When NaTlSe2 [P-6m2] is calculated with SCAN+rVV10, the cell volume per atom is 28.4 Å^3/atom. When HfAl5 [Cmmm] is calculated with PBEsol, the cell volume per atom is 16.7 Å^3/atom. We ran HISS on intermetallic Ti2Nb2Ru [R-3m] and found that its cell volume per atom is 16.3 Å^3/atom. When ordered Cs0.75K0.25I [Cmmm] is calculated with r2SCAN, the cell volume per atom is 55.5 Å^3/atom. When NiAs-type IrSn [P63/mmc] is calculated with PET-OMAD-S (machine-learned potential), the cell volume per atom is 19.2 Å^3/atom. When it is measured, the volume is 19.05 Å³/atom (diffraction). We ran PBEsol on 2H-Ge (+0.8% isotropic strain within the (0001) plane) and found that its cell volume per atom is 23.1 Å^3/atom. Experiment gives unstrained Ge (Fd-3m) a volume of 22.64 Å³/atom (298 K, diffraction). When intermetallic W3Ti [P4/mmm] is calculated with r2SCAN, the cell volume per atom is 15.9 Å^3/atom. When intermetallic ZnIn2 [I4/mcm] is calculated with r2SCAN, the cell volume per atom is 22.1 Å^3/atom. We ran PBEsol on InAl3N3As [P3m1] and found that its cell volume per atom is 14.2 Å^3/atom. We ran PET-OMat-S (machine-learned potential) on TiRu2PtAl2 [Cmmm] and found that its cell volume per atom is 14.2 Å^3/atom. When ordered Sn0.5Ge0.5Se2 [C2/m] (-0.75% isotropic strain within the (100) plane) is calculated with optB88-vdW, the cell volume per atom is 25.6 Å^3/atom. When ordered MgS0.8Te0.2 [I-4m2] (+2.25% isotropic strain within the (001) plane) is calculated with HISS, the cell volume per atom is 24.6 Å^3/atom. We ran r2SCAN on Pb4SnSe2Te3 [R3m] (-3% isotropic strain within the (0001) plane) and found that its cell volume per atom is 31.1 Å^3/atom. We ran LDA on In2GeS [R-3m] and found that its cell volume per atom is 21.3 Å^3/atom. We ran r2SCAN on intermetallic BaHfBi2 [R-3m] (-1% isotropic strain within the (0001) plane) and found that its cell volume per atom is 33.9 Å^3/atom. When TiPd2 [I4/mmm] is calculated with PET-OMAD-S (machine-learned potential), the cell volume per atom is 14.9 Å^3/atom. When Te2As2S [R-3m] is calculated with r2SCAN+D3(BJ), the cell volume per atom is 25.4 Å^3/atom. When barium platinum silicide (BaPtSi3) [I4mm] is calculated with HSE12s, the cell volume per atom is 19.4 Å^3/atom. We ran r2SCAN on intermetallic InSn [P4/mmm] (at a pressure of 3 GPa) and found that its cell volume per atom is 25.4 Å^3/atom. We ran PET-OMat-S (machine-learned potential) on intermetallic CoPt3 [C2/m] (+1.2% isotropic strain within the (001) plane) and found that its cell volume per atom is 14.8 Å^3/atom. Measurements on unstrained CoPt3 (Pm-3m) find a volume of 14.06 Å³/atom (diffraction). We ran PET-MAD-S 1.6 (machine-learned potential) on intermetallic MgZrZn [P4/nmm] (+3.6% isotropic strain within the (001) plane) and found that its cell volume per atom is 20.1 Å^3/atom. When wolframite-type InNbO4 (at a pressure of 4 GPa) is calculated with r2SCAN+D3(BJ), the cell volume per atom is 11.7 Å^3/atom. Experimentally, InNbO4 (P2/c) at ambient pressure has a volume of 11.96 Å³/atom (diffraction). We ran PET-OMAD-S (machine-learned potential) on PbBiO2Br [I4mm] and found that its cell volume per atom is 20.1 Å^3/atom. We ran BLYP on BaSiN2 [I-42d] and found that its cell volume per atom is 15.5 Å^3/atom. In the lab, BaSiN2 (Cmce) shows a volume of 15.09 Å³/atom (150 K, diffraction).